{"formula": "NaMnSi2O6", "sg": "C2/c", "xc": "r2SCAN+U", "largest atomic moment [μB]": 3.34, "magnetisation [T]": 0.44, "lead of parallel spins over the best other order [meV per magnetic atom]": 2}
{"formula": "S₂Sc₃Se", "sg": "Immm", "xc": "r2SCAN", "shear modulus [GPa]": 55, "Young's modulus [GPa]": 139}
{"formula": "Ba₃Cu₂O₅", "sg": "Immm", "xc": "r2SCAN", "density [g/cm³]": 6.33, "energy above competing phases [meV/atom]": 26, "cohesive energy [eV/atom]": 4.84}
{"formula": "BeO₄Y₂", "sg": "Pnma", "xc": "Boltzmann equation in the hybrid HSE06", "share of the lattice thermal conductivity that is tunnelling between modes at 300 K by the Boltzmann equation in HSE06 [%]": 13.00, "ratio of the lattice thermal conductivity in HSE06 at 300 K in the best direction to that in the worst": 1.46, "lattice thermal conductivity in HSE06 at 300 K in the worst direction [W/(m K)]": 3.58, "mean width of the phonons, as a share of their frequency, in HSE06 at 300 K [%]": 4.2, "mean lattice thermal conductivity at 300 K by the Boltzmann equation in HSE06 [W/(m K)]": 4.15}
{"formula": "K₂Pd₃Se₄", "sg": "Fddd", "xc": "AMSET without the carriers' screening of phonons (r2SCAN's bands fitted to HSE06's, with spin-orbit coupling)", "mobility of holes at 600 K by AMSET [cm²/(V s)]": 4, "peak power factor with holes at 600 K by AMSET [μW/(cm K²)]": 6.6, "Seebeck coefficient with 10¹⁹ holes per cm³ at 600 K by AMSET [μV/K]": 482, "peak figure of merit with holes at 600 K for an assumed lattice": 0.34, "mobility of holes at 600 K by AMSET along the second-best axis [cm²/(V s)]": 6, "rate at which polar phonons scatter holes in the pure crystal at 600 K [per ps]": 260.6}
{"formula": "Cr₂Ra₃Se₆", "sg": "R-3c", "xc": "r2SCAN", "volume [Å³ per atom]": 29}
{"formula": "CdPb₃Se₄", "sg": "R-3m", "xc": "vdW-DF3-opt2", "volume [Å³ per atom]": 28}
{"formula": "PdRe", "sg": "P4/mmm", "case": "(101) face", "xc": "r2SCAN", "work function [eV]": 5.3}
{"formula": "P₃SSc₄", "sg": "Cmmm", "xc": "r2SCAN with the coupling to phonons", "Sommerfeld coefficient γ in r2SCAN, with any correction for spin-orbit coupling [mJ/(mol K²)]": 4.84}
{"formula": "CrIn₃Mg₂S₈", "sg": "R-3m", "xc": "r2SCAN, with HSE06's ε∞", "highest vibration at Γ, with the longitudinal shift [cm⁻¹]": 396, "largest principal refractive index": 2.45}
{"formula": "CsGaP", "sg": "Immm", "xc": "HSE06", "theoretical band gap [eV]": 0.4}
{"formula": "rock-salt barium oxide", "experimental value": "band gap 4.0 eV (rocksalt)", "xc": "PBE0", "theoretical band gap [eV]": 4.0}
{"formula": "IO₅Sm", "sg": "C2/c", "xc": "HSE06", "static dielectric constant": 14}
{"formula": "Bi₂CaO₅", "sg": "Pbca", "case": "(021) face", "xc": "r2SCAN+rVV10", "surface energy [J/m²]": 0.9}
{"formula": "Zr2O", "sg": "P-3m1", "case": "(01-12) surface", "xc": "r2SCAN", "work function [eV]": 3.2}
{"formula": "Dy₂S₄Zn", "sg": "Pnma", "experimental value": "Dy2S4Zn (orthorhombic): band gap 3.1 eV", "xc": "r2SCAN+rVV10", "remark": "4f levels left out", "theoretical band gap [eV]": 2.7}
{"formula": "I₇Nb₃Te", "sg": "R3m", "xc": "HSE06", "theoretical least direct gap [eV]": 1.34}
{"formula": "Ta (tantalum)", "sg": "Im-3m", "experimental value": "volume 18.06 Å³/atom (diffraction)", "xc": "r2SCAN", "volume [Å³ per atom]": 18}
{"formula": "Bi₂GeO₅", "sg": "Cmc2₁", "experimental value": "Bi2GeO5 (orthorhombic, Cmc21): optical gap 3.35 eV (powder, nanostructure, from absorption edge near 370 nm, nanosheet microflowers, UV-vis diffuse reflectance)", "xc": "DD-r2SCANH with spin-orbit coupling", "theoretical band gap [eV]": 4.2}
{"formula": "SrGaH5", "sg": "Pnma", "xc": "Boltzmann equation in r2SCAN", "share of the lattice thermal conductivity that is tunnelling between modes at 300 K by the Boltzmann equation in r2SCAN [%]": 17.00, "ratio of the best direction's lattice thermal conductivity to the worst's at 300 K by the Boltzmann equation in r2SCAN": 1.79, "lattice thermal conductivity in its worst direction at 300 K by the Boltzmann equation in r2SCAN [W/(m K)]": 1.44, "mean width of the phonons, as a share of their frequency, at 300 K by the Boltzmann equation in r2SCAN [%]": 6.50, "mean lattice thermal conductivity in r2SCAN at 300 K [W/(m K)]": 1.84}
{"formula": "ordered Mg₀.₈Zn₀.₂Se", "sg": "P2₁", "case": "(101) face", "xc": "r2SCAN", "surface energy [J/m²]": 0.5}
{"formula": "Cd₂OTi₄", "sg": "C2/m", "xc": "r2SCAN", "largest atomic moment [μB]": 0.59, "magnetisation [T]": 0.00, "size of the spin polarisation at Fermi level [%]": 0.00, "lead of parallel spins over the best other order [meV per magnetic atom]": -6}
{"formula": "Ca₆O₈Ti", "sg": "Fm-3m", "xc": "r2SCAN", "electronic permittivity": 3.58, "lowest optical vibration at Γ [cm⁻¹]": 131, "highest vibration at Γ, with the longitudinal shift [cm⁻¹]": 614}
{"formula": "GeLa₂P", "sg": "Cmcm", "xc": "r2SCAN", "shear modulus [GPa]": 40, "Young's modulus [GPa]": 101}